According to rVV10, MoPtTe₄ (space group P6̄m2, No. 187) has a volume of 27.0 Å³ per atom.
According to DFT-PBEsol, BaSrCu4O4 (space group I-4m2) has a volume of 15.4 Å³ per atom.
At the PET-OMAD-S (machine-learned potential) level, Sc3Al2N5 (space group I4/mmm) shows a volume of 10.2 Å³ per atom.
At the DFT-r2SCAN level, ε-Fe2N-type ditungsten carbide (+1.5% biaxial strain parallel to (0001)) shows a volume of 12.7 Å³ per atom.
At the Vashishta (force field) level, wurtzite InP (space group P63mc) (+3.6% uniaxial strain along [0001]) shows a volume of 26.2 Å³ per atom. As measured, unstrained InP (F-43m) has a volume of 25.41 Å³/atom (diffraction).
According to PBE+D3(BJ), ScSb₃Se₂Te₄ (space group R3m, No. 160) has a volume of 29.1 Å³ per atom.
At the rev-vdW-DF2 level, boron nitride (space group P6̄m2, No. 187) shows a volume of 8.8 Å³ per atom. Experiment gives BN (F-43m) a volume of 5.91 Å³/atom (diffraction).
At the DFT-PBEsol level, Pb₂Cd₃S₄Se (space group Imm2, No. 44) (+0.75% biaxial strain parallel to (001)) shows a volume of 29.2 Å³ per atom.
At the EAM (force field) level, C16 Zr2Ni (space group I4/mcm) (-4.5% uniaxial strain along [100]) shows a volume of 17.7 Å³ per atom. In the lab, unstrained Zr2Ni (I4/mcm) shows a volume of 18.32 Å³/atom (diffraction).
According to PET-OMAD-S (machine-learned potential), InGaPSb (space group R3m, No. 160) (-1.5% biaxial strain parallel to (0001)) has a volume of 26.3 Å³ per atom.
According to DFT-r2SCAN, CdZnS₂ (space group Ima2, No. 46) (-3% biaxial strain parallel to (100)) has a volume of 21.7 Å³ per atom.
According to MACE-MPA-0 (machine-learned potential), Ni₂CuAl₃ (space group Pm, No. 6) (-0.75% biaxial strain parallel to (100)) has a volume of 12.8 Å³ per atom.
At the rVV10 level, MnNBr (space group P6̄m2, No. 187) (external pressure of 2 GPa) (remark: not the ground state) shows a volume of 18.0 Å³ per atom.
According to PET-OMat-S (machine-learned potential), Co₄HfZrSi₄ (space group C2/m, No. 12) has a volume of 13.5 Å³ per atom.
According to PET-OMat-S (machine-learned potential), Ni₄GeSi₃ (space group Pm, No. 6) (+2% biaxial strain parallel to (001)) has a volume of 12.7 Å³ per atom.
According to DFT-PBEsol, cubic barium stannate has a volume of 14.0 Å³ per atom. As measured, it has a volume of 13.87 Å³/atom (diffraction).
At the ADP (force field) level, copper (space group Im3̄m, No. 229) (external pressure of 9 GPa) shows a volume of 11.1 Å³ per atom. In the lab, Cu (Fm-3m) at ambient pressure shows a volume of 11.81 Å³/atom (diffraction).
According to PET-MAD-S 1.6 (machine-learned potential), Na₂InClBr₂ (space group P3m1, No. 156) has a volume of 28.0 Å³ per atom.
At the DFT-r2SCAN level, ThCr2Si2-type KNi₂Se₂ (external pressure of 1.5 GPa) shows a volume of 19.3 Å³ per atom. In experiments on KNi2Se2 (I4/mmm) at ambient pressure, the volume is 20.49 Å³/atom (diffraction).
According to DFT-r2SCAN, Ni2In-type Cu₂In has a volume of 14.9 Å³ per atom.
At the rigid-ion Morse (force field) level, Ba₄SrZr₅O₁₅ (space group Cmmm, No. 65) (+2.25% biaxial strain parallel to (001)) shows a volume of 15.2 Å³ per atom.
According to revTPSS, rhombohedral Sb (space group R-3m) has a volume of 30.2 Å³ per atom. In the lab, it shows a volume of 30.14 Å³/atom (diffraction).
At the DFT-PBEsol level, cubic tin telluride shows a volume of 31.1 Å³ per atom. As measured, it has a volume of 31.45 Å³/atom (diffraction).
According to CHGNet 0.3.0 (machine-learned potential), Ti₂PdCoSi₄ (space group Pm, No. 6) (external pressure of 3 GPa) has a volume of 13.6 Å³ per atom.
At the DFT-PBE level, KMoS₂ (space group P1̄, No. 2) (+1% strain applied along the [100] axis) shows a volume of 20.1 Å³ per atom.
According to DFT-PBEsol, Ta₂Nb₃C₅ (space group Immm, No. 71) (-0.75% strain applied along the [100] axis) has a volume of 10.9 Å³ per atom.
At the SevenNet-l3i5 (machine-learned potential) level, KNaCo₄Se₄ (space group C2/m, No. 12) (+0.75% biaxial strain parallel to (001)) shows a volume of 19.5 Å³ per atom.
At the DFT-PBE level, sphalerite zinc selenide shows a volume of 23.6 Å³ per atom. Experimentally, it has a volume of 22.76 Å³/atom (diffraction).
According to DFT-PBEsol, CdZnSSe (space group Cm, No. 8) has a volume of 23.6 Å³ per atom.
At the DFT-PBEsol level, Li₃Hg (space group Fm3̄m, No. 225) shows a volume of 17.1 Å³ per atom. In experiments on it, the volume is 17.65 Å³/atom (diffraction).
According to DFT-r2SCAN, NbMo5N6 (space group C2/m) has a volume of 10.1 Å³ per atom.
According to DFT-PBEsol, rock-salt yttrium monosulfide has a volume of 20.3 Å³ per atom. Measurements on it find a volume of 20.65 Å³/atom (diffraction).